crystal, symmetry, case, theory, result, measured
tetragonal Ra3TeF4, P4/mmm, -, r2SCANh, E_form -3.60 eV atom⁻¹, -
hexagonal Ba3MnFe2O9, P63mc, transition: Curie, r2SCAN fit to orders, MFA Curie temperature from a fit to different magnetic orderings 222 K; Curie–Weiss temperature Θ_CW from exchange parameters fitted to magnetic orderings -2 K; width of the magnon spectrum from mapping the energies of magnetic orders onto a spin model 69 meV; spin stiffness D (fit to magnetic orderings) 111 meV Å², -
Sr2ZrTiO6, I4/m, compare: mixture, RPBE against the same mixture, RPBE energy relative to the mixture of competing phases 12 meV per atom, -
GdScIr4, F-43m, -, DFT-r2SCAN, maximum local moment m_max 7.08 μ_B; saturation magnetic polarisation J_s 0.79 T; abs(P(E_F)) 0.0 %; FM stabilisation energy against the most favourable competing order 9 meV per magnetic atom, -
triclinic K3Sc4NbO10, P1, -, r2SCAN+rVV10, bulk modulus 82 GPa, -
tetragonal Ba2TaMoO6, P42/mmc, -, DFT-r2SCAN, average volume per atom 13.7 Å³ per atom, -
tetragonal YbMg4Te5, I-4, -, r2SCAN+rVV10, average volume per atom 35.1 Å³ per atom, -
orthorhombic manganese dioxide (MnO2), Pnma, -, r2SCAN+U, modulus of elasticity in shear 99 GPa; elastic modulus 257 GPa, -
tetragonal ZrPt4, P4/m, -, DFT-PBE, modulus of elasticity in shear 87.7 GPa; elastic modulus 233 GPa, -
Tl2Sn2S3, C2/c, -, DFT-r2SCAN, ρ 6.14 g/cc; ΔE vs. competing phases -14 meV per atom; atomisation energy per atom 3.27 eV atom⁻¹, Tl2Sn2S3 (monoclinic): density 6.54 g/cm³
tetragonal MnBrF2, P4/mmm, -, r2SCAN+U, maximum local moment m_max 3.60 μ_B; saturation magnetic polarisation J_s 0.60 T; abs(P(E_F)) 100 %; FM stabilisation energy against the most favourable competing order 57 meV per magnetic atom, -
tetragonal beryllium arsenide (Be3As2), I-42d, -, DFT-r2SCAN, net magnetization 0.00 Bohr magnetons per atom, -
hexagonal CeRh3Ga2, P6/mmm, -, DFT-PBE, E_form -0.75 eV atom⁻¹, -
YPO4, P6422, -, DFT-r2SCAN, average volume per atom 14.2 Å³ per atom, YPO4 (I41/amd): volume 11.90 Å³/atom (diffraction)
Cs4BSe2I3, P4/mmm, -, DFT-r2SCAN, E_form -1.35 eV atom⁻¹, -
MgZnP4, P21/c, -, r2SCAN+rVV10, average volume per atom 21.1 Å³ per atom, -